DFT results

Bi2Sb2Se3Te3, freestanding sheet by r2SCAN (remark: doubtful) -> VBM depth below vacuum 5.50 eV
TiO2-II(010) surface, 11.0 Å thin film by PBEsol -> VBM depth below vacuum 7.15 eV; vs observed: TiO2 (anatase, I41/amd): ionisation energy = 7.3 eV (valence band maximum relative to vacuum)
CdHgSSe in R3m, (11-20) surface, 6.4 Å film by PBE+D3 -> VBM depth below vacuum 5.59 eV
ScInSb2Te6, freestanding sheet by PBE (remark: doubtful) -> VBM depth below vacuum 4.78 eV
orthorhombic tridymite (SiO2) in C2221, (110) facet, 4.3 Å thin film by PBE -> VBM depth below vacuum 8.36 eV; vs observed: SiO2 (amorphous): ionisation energy = 9.4 eV
Sb2Te3, freestanding sheet by HSE06 -> VBM depth below vacuum 5.31 eV
RbKCl2(110) surface in P4/mmm, 12.5 Å thin film by HSEsol -> VBM depth below vacuum 7.06 eV
SiC(10-10) surface in P63/mmc, 4.9 Å thin film by PBEsol -> VBM depth below vacuum 5.84 eV; vs observed: SiC (cubic, F-43m): ionisation energy = 7 eV (photoemission threshold)
Zn2SeTe(11-20) surface in R3m, 6.3 Å thin film by PBE0@PBE -> VBM depth below vacuum 6.42 eV
Sb2Se3 in Pnma, freestanding sheet, 1-layer by LDA -> VBM depth below vacuum 5.40 eV; vs observed: Sb2Se3 (orthorhombic, Pbnm setting, Pnma): ionisation energy = 5.13 eV ((100) face, XPS valence band edge and secondary electron cut-off)
Hf3Se5S, Te substituting for S in a sheet, 1 in 4 by HSE06 -> VBM depth below vacuum 6.13 eV
OsSnS(100) surface in Pmn21, 7.6 Å thin film by PBEsol -> VBM depth below vacuum 4.39 eV
Ga2BAs3 in Imm2, (100) surface, 7.6 Å film by PBE -> VBM depth below vacuum 4.93 eV
VReSe2S2, freestanding sheet by LDA (remark: doubtful) -> VBM depth below vacuum 5.60 eV
WMoSeTe3 in Pm, freestanding sheet, number of layers: 3 by rev-vdW-DF2 (remark: doubtful) -> VBM depth below vacuum 5.23 eV
Ga5P2As3(11-20) surface in R3m, 4.0 Å thin film by LDA -> VBM depth below vacuum 5.48 eV
Zn2SeS(11-20) surface in P3m1, 3.9 Å thin film by PBEsol -> VBM depth below vacuum 6.14 eV
Sb4S3Te3 in Cm, freestanding sheet, number of layers: 3 by PBE+D3(BJ) (remark: doubtful) -> VBM depth below vacuum 5.63 eV
In4AlSb5 in Imm2, (100) surface, 4.6 Å film by PBE -> VBM depth below vacuum 4.67 eV
HfTiS4(010) surface in Cmmm, 8.4 Å thin film by HSE06 -> VBM depth below vacuum 6.81 eV
SnSi2Ge3 in P3m1, (11-20) surface, 4.0 Å film, hydrogen-capped by PBEsol -> VBM depth below vacuum 4.95 eV
InAlN2 in R3m, (11-20) surface, 6.6 Å film by LAK -> VBM depth below vacuum 5.48 eV
BaPbSn2F8, freestanding sheet by HSE03 -> VBM depth below vacuum 6.62 eV
BiSb3Te4Se2, freestanding sheet by HSE06@PBE (remark: doubtful) -> VBM depth below vacuum 5.38 eV
PtSSe in P21/m, freestanding sheet, 1-layer by PBE+D3(BJ) -> VBM depth below vacuum 5.89 eV
AlInO3(10-10) surface in P63/mmc, 11.4 Å thin film by HSE06@PBE -> VBM depth below vacuum 6.81 eV
W2S3Se in Pmn21, freestanding sheet, 1-layer by rev-vdW-DF2 (remark: doubtful) -> VBM depth below vacuum 5.53 eV
GeBi2S2Te2 in R3m, freestanding sheet, 1-layer by HSEsol (remark: doubtful) -> VBM depth below vacuum 6.08 eV
2H-MoTe2, freestanding sheet, number of layers: 2 by HSE06@PBE -> VBM depth below vacuum 4.90 eV; vs observed: MoTe2 (P63/mmc): ionisation energy = 4.9 eV ((0001) face, photoemission)
BiInSb2Te6 in Cm, freestanding sheet, 1-layer by PBE+D3(BJ) (remark: doubtful) -> VBM depth below vacuum 5.14 eV
InGaAlP3 in P3m1, (11-20) surface, 7.9 Å film by HSE06@PBE -> VBM depth below vacuum 5.89 eV
PtAsF in P3m1, freestanding sheet, 1-layer by r²SCAN+rVV10 (remark: doubtful) -> VBM depth below vacuum 6.35 eV